Computed values

[r²SCAN+rVV10] monoclinic Cd3 Cs2 S6(110) surface [C2/c]: surface formation energy = 0.29 J/m2
[r²SCAN+rVV10] monoclinic Cr1 Ho2 O2 S4 [P21/m] (remark: 4f levels left out): calculated direct band gap = 0.78 eV
[the RPA on formation and cohesion (on r²SCAN's orbitals)] Ta2Ru3 [Pnma]: formation energy in the random phase approximation = -0.39 eV atom⁻¹, E_coh (RPA) = 7.57 eV atom⁻¹
[derived from diffusion Monte Carlo on cohesion (with LDA's fixed nodes) and from the RPA on formation and cohesion (on r²SCAN's orbitals)] monoclinic B24 C3 O2 [Cm]: amount by which the random phase approximation underestimates the cohesive energy = 0.41 eV atom⁻¹
[r²SCAN+rVV10] trigonal Ba1 Mg2 Sb2 [P-3m1]: average volume per atom = 32.1 Å^3/atom; vs experiment: volume 31.92 Å³/atom (diffraction)
[r²SCAN] rhombohedral B4 Be27 Fe6 [R-3m]: average volume per atom = 7.8 Å^3/atom
[r²SCAN] cubic B6 Mn23 [Fm-3m] (remark: the magnetic order is undecided): net magnetic moment μ = 0.23 μB per atom
[r²SCAN] monoclinic Mo1 O6 Zr2 [P21/c]: theoretical density = 5.58 g/cc, cohesive energy = 6.88 eV atom⁻¹, DOS at the Fermi level = 0.074 per eV per atom
[r²SCAN] hexagonal As2 Ni1 Zr2(10-14) surface [P63/mmc], non-spin-polarized: electron work function = 4.00 eV
[r²SCAN] rhombohedral Al3 In1 N4 [R3m]: average volume per atom = 11.6 Å^3/atom
[r²SCAN+U+rVV10] triclinic Bi1 Ni1 O6 Y2 [P1]: calculated direct band gap = 1.46 eV
[r²SCAN] monoclinic Ca2 O4 Si1(011) surface [Pc]: surface formation energy = 0.63 J/m2